Crystal & Symmetry & System & Theory & Remark & Result & experiment \\
\hline
Ir$_{24}$Zn$_{24}$B & #6 & - & DFT-r2SCAN & - & volumetric mass density 15.23 g/cm3; decomposition energy ΔE$_{d}$ (compound minus competing phases) 36 meV/atom; atomization energy per atom 4.53 eV per atom; density of states at the Fermi level 0.30 per eV per atom & - \\
rock-salt MnO & Fm-3m & - & r2SCAN+U & - & oxygen evolution overpotential η 0.79 V; Gibbs free energy change for converting adsorbed OH to adsorbed O 2.02 eV; ΔG_OH* 0.83 eV; distance of the descriptor ΔG(*O) − ΔG(*OH) from 1.6 eV 0.42 eV & - \\
Li$_{4}$TlBiO$_{6}$ & #5 & - & G0W0 from r2SCAN (with r2SCAN's spin-orbit coupling added) & - & calculated spin-orbit-corrected G0W0 minimum direct gap 2.70 eV; calculated minimum direct gap minus fundamental gap from G0W0 with spin-orbit coupling 0.30 eV & - \\
GeTe2 & P42/nmc & - & r2SCAN+D4 & - & total magnetic moment per atom 0.0 μ_B/atom & - \\
ZnSiN2 & P-4m2 & (001) surface & DFT-r2SCAN & - & specific surface energy 2.6 J/m^2 & - \\
LuGaO3 & P63cm & - & DFT-r2SCAN & - & atomic volume 12 Å³ per atom & - \\
Ba$_{2}$SrLa$_{2}$Cu$_{2}$Ti$_{3}$O$_{15}$ & #28 & neutral v$_\text{O}$, O-rich growth conditions & r2SCAN+U & - & E$_{form}$ 0.3 eV & - \\
UB2 & P6/mmm & - & DFT-PBEsol & - & shear modulus μ 230 GPa; Young's modulus 514 GPa & shear modulus 145.5 GPa (polycrystal, resonant ultrasound), Young's modulus 316.3 GPa (polycrystal, resonant ultrasound) \\
Ba$_{12}$MoSn$_{2}$SbP$_{12}$ & #1 & - & r2SCAN+rVV10 & - & shear modulus μ 22 GPa; Young's modulus 57 GPa & - \\
Ca5YWO7F5 & P1 & (111) surface & r2SCAN+rVV10 & - & specific surface energy 0.8 J/m^2 & - \\
RbMnZnAs$_{2}$ & #119 & - & DFT-r2SCAN & - & volumetric mass density 4.80 g/cm3; decomposition energy ΔE$_{d}$ (compound minus competing phases) -16 meV/atom; atomization energy per atom 2.79 eV per atom; density of states at the Fermi level 0.29 per eV per atom & - \\
Ni$_{5}$Cu$_{10}$BN & #156 & - & DFT-r2SCAN & - & enthalpy of formation -0.1 eV per atom & - \\
Ba4AgAsSe2 & P4/mmm & - & r2SCAN+rVV10 & - & total magnetic moment per atom 0.0 μ_B/atom & - \\
Sr$_{8}$Ca$_{8}$Y$_{7}$Ru$_{8}$O$_{45}$(BO$_{3}$) & #1 & - & DFT-HSE06 & the magnetic order is undecided & total magnetic moment per atom 0.0 μ_B/atom & - \\
LaTaNi$_{2}$Si$_{2}$ & #187 & - & DFT-r2SCAN & - & average energy of a set of vacancies 2.60 eV & - \\
Nb$_{3}$Se$_{2}$S$_{4}$ & #86 & (121) surface plane & DFT-PBEsol & perhaps lowered by a distortion & specific surface energy 0.6 J/m^2 & - \\